Computed values

hcp Ru [P63/mmc], +3% uniaxial strain along [0001] / PBEsol / average volume per atom 13.6 Å3/atom; vs experimental value: unstrained Ru (P63/mmc): volume = 13.55 Å³/atom (diffraction)
orthorhombic KBa2AsO5 [Immm] / r²SCAN (remark: without LO-TO splitting) / highest optical phonon frequency at Γ 613 cm^-1
trigonal ZrPt2S2Se4 [P3m1], +1.5% shear strain between [11-20] and [1-100] / HSE06+D3(BJ) / N(E) within ~0.2 eV of EF 0.102 states/eV per atom / strain energy per atom 0.923 meV atom⁻¹ / shear stress τ 0.991 GPa
Sc5YN6 [Pmmm] / r²SCAN / heat of formation -2.15 eV per atom
rhombohedral LaCuO3 [R-3c], -1% biaxial strain in the (10-10) plane / LDA / average volume per atom 11.0 Å3/atom; vs experimental value: unstrained LaCuO3 (R-3c): volume = 11.54 Å³/atom (diffraction)
Ca2STe [R3m] / LDA / calculated min. direct gap 2.255 eV
tetragonal GaAl2PAs2 [I-4m2] / r²SCAN (remark: doubtful: two programs disagree under PBEsol) / lowest optical phonon frequency at Γ (imaginary shown as negative) 93.85 cm^-1
Ba3SrMg4 [Im-3m] / r²SCAN / bulk modulus B0 17 GPa
tetragonal LuCr2Si2 [I4/mmm] / HSE06 / N(E) within ~0.2 eV of EF 0.261 states/eV per atom / largest local magnetic moment (spin contribution) 3.469 μB
BaRa2PbF8 [P4/mmm] / optB88-vdW (remark: doubtful: it includes the strain energy of another functional's geometry) / heat of formation -3.68 eV per atom
trigonal Ga2PAs [P3m1], +1.12% shear strain between [11-20] and [1-100] / HSE06 (remark: without LO-TO splitting) / highest optical phonon frequency at Γ 384 cm^-1
rhombohedral CaLaBiTe [R3m] / PET-OMAD-S (machine-learned potential) / bulk modulus B0 34 GPa
rhombohedral GaAlB2N4 [R3m] / LDA / hole effective mass mh* harmonically averaged over directions 0.656 mₑ
tetragonal Mg9InAl2 [P4/mmm] / r²SCAN / heat of formation -0.02 eV per atom
tetragonal AgSO4 [I-4] / HSE06 / lowest optical phonon frequency at Γ (imaginary shown as negative) -54.69 cm^-1
orthorhombic Ba2F5 [Ibam] / PET-MAD-S 1.6 (machine-learned potential) / heat of formation -3.58 eV per atom